Simulation summary

Crystal; Symmetry; System; Method; Remark; Result; lab value
NbWSi4; P21/m; +2.4% biaxial strain in the (001) plane, other dimensions held; PBEsol; -; "mean nearest-neighbor separation 2.630 Å; minimum first-shell coordination distance d_min of W 2.623 Å; maximum distance from W to its first-shell neighbors 2.725 Å"; -
Li3AsO4; I4/mmm; on the lattice of Li3TaO4; PBEsol; -; "mean nearest-neighbor separation 1.940 Å; mean distance between the arsenic site and the 6 closest atoms 1.944 Å"; -
MgZnAl4O8; F-43m; -; r2SCAN; doubtful: it includes the strain energy of another functional's geometry; formation enthalpy -3.04 eV per atom; -
ZrWSe4; -; freestanding sheet; PBE; -; work function 4.99 eV; -
Na2PbO2; P212121; -; r2SCAN; doubtful: it includes the strain energy of another functional's geometry; formation enthalpy -1.41 eV per atom; -
GeHf5N8; Pm; -; PET-MAD-S 1.6 (machine-learned potential); -; atomic volume 15.2 Å^3/atom; -
HfMoN2; P-6m2; -; r2SCAN; -; electronic density of states near the Fermi level (within about 0.2 eV) 0.399 states/eV per atom; -
SrTiO3; Amm2; -; PBE; -; theoretical smallest valence-to-conduction band gap at the same k-point 2.512 eV; SrTiO3 (cubic perovskite, Pm-3m): smallest direct gap 3.75 eV (Γ-Γ)
TiV2NbS8; Pm; -; PW91; -; theoretical band gap 0.00 eV; -
ZrTiN2; P4/mmm; uniaxial strain ε = -0.5% along [001]; PBE; -; "electronic density of states near the Fermi level (within about 0.2 eV) 0.428 states/eV per atom; strain energy 0.442 meV per atom; uniaxial stress (tension positive) -2.364 GPa"; -
ZrTiSi4; F222; -; PBEsol; -; electronic density of states near the Fermi level (within about 0.2 eV) 0.365 states/eV per atom; -
Ti3MoN2; Imm2; -; PET-OMAD-S (machine-learned potential); -; formation enthalpy -1.25 eV per atom; -
NiAgCu2; P21/m; -2% biaxial strain in the (010) plane; PET-MAD-S 1.6 (machine-learned potential); -; "strain energy 8.651 meV per atom; average in-plane stress (tensile positive) -5.205 GPa"; -
NiCu3Al4; P4/mmm; -1.5% (110) biaxial strain; PBEsol; -; strain along the (110) plane normal 1.347 %; -
rutile TiO2; P42/mnm; +1.5% biaxial strain in the (001) plane; Buckingham (force field); -; min. optical phonon freq. at Γ (imag. as negative) 165.9 cm-1; -
tetragonal perovskite SrHfO3; -; -; HSE06; -; theoretical smallest valence-to-conduction band gap at the same k-point 5.632 eV; SrHfO3 (Pnma): band gap 6.1 eV (film, spectroscopic ellipsometry)
Li4PCl; R-3m; +1% (0001) biaxial strain; LDA; -; atomic volume 17.4 Å^3/atom; -
NaAg2SbS4; I-42m; at 4 GPa; PBE; -; (V − V_0)/V_0 -8.938 %; -
NiMo3; P2/m; -; EAM (force field); -; min. optical phonon freq. at Γ (imag. as negative) 123.4 cm-1; -
Li2FeTe2; P-4m2; FM ordering; HSE06; -; net spin moment 0.80 Bohr magnetons per atom; -
WMoS3Se; P3m1; at 2 GPa; LDA; -; theoretical band gap 0.54 eV; -
CsAuAgCl3; Ama2; +3.6% (001) biaxial strain; PBE; -; "maximum distance from Au to its first-shell neighbors 2.328 Å; strain along the (001) plane normal -0.651 %"; -
CoCu; R-3m; -; MEAM (force field); -; bulk modulus K 197 GPa; -
rock-salt SnSe; Fm-3m; +1.5% uniaxial strain along [001], other dimensions held; PBEsol; -; theoretical band gap 0.00 eV; unstrained SnSe (Pnma): band gap 0.88 eV (polycrystal, 95% dense, UV-Vis-NIR reflectance)
ZrCrN2; P-3m1; -; PBEsol; not the ground state; formation enthalpy -0.99 eV per atom; -
RuNbO4; Cmmm; -; LDA; doubtful: it includes the strain energy of another functional's geometry; formation enthalpy -2.18 eV per atom; -
Rb2PbGeO4; C2; -; PBEsol; doubtful; conduction-band effective mass 1.79 mₑ; -
HfZr2N3; P-3m1; uniaxial strain ε = +1.5% along [0001]; PBEsol; -; theoretical band gap 0.00 eV; -
W2S3Se; P-3m1; -; MACE-MPA-0+D3(BJ) (machine-learned potential); -; atomic volume 18.4 Å^3/atom; -
Ge3Si3N8; Cc; +2.4% (001) biaxial strain; HSE06@PBE; -; theoretical band gap 4.10 eV; -
D019 V3Sn; -; at p = 8 GPa; r2SCAN; -; (V − V_0)/V_0 -4.629 %; -
LiNiGa2; Fm-3m; -; SevenNet-l3i5 (machine-learned potential); without LO-TO splitting; maximum zone-center phonon frequency (no LO-TO splitting) 406 cm-1; -